## TaZrN3 (Pnma)
r²SCAN+D3(BJ)-ATM results
remark: doubtful: the gap is so narrow that the bands may be crossed or inverted
calculated smallest direct gap: 0.155 eV

## NbW2S5Te (Cm), As substituting for S (site 2 of 5), 20% As
HSEsol results
density of states within about 0.4 eV of the Fermi level: 0.348 states/eV per atom

## CuTlSe (P4/nmm), sheet, 2-layer stack
MS0 results
calculated smallest direct gap: 0.851 eV

## palladium(II) selenide (11-20) (R3m), 15.9 Å thick film
r2SCAN meta-GGA results
surface energy: 0.47 J/m²

## GaMnGe (I4/mmm)
r2SCAN meta-GGA results
net magnetic moment: 1.00 μB per atom
experiment: GaMnGe (P4/nmm): net moment = 0.553 μB/atom (at 4.2 K, from the saturation magnetisation)

## Sc5SeS5 (P-1), Hf substituting for Sc (Hf_Sc) (site 2 of 3), on 1 of 15 sublattice sites
r2SCAN meta-GGA results
lattice constant a: 5.239 Å
lattice constant b: 6.390 Å
lattice constant c: 7.406 Å
mean distance from the doped site to its 6 nearest neighbours: 2.607 Å
change in volume per atom: -0.372 %

## ilmenite-type nickel titanate, Sn substituting for Ni (Sn_Ni), 12.5% Sn substitution
DFT (PBEsol) results
remark: not the ground state
net spin moment of the cell: 12 μB
largest spin moment on one atom: 1.397 μB

## Rb2TeBrCl3I2 (Cm)
r2SCAN meta-GGA results
bulk modulus: 10 GPa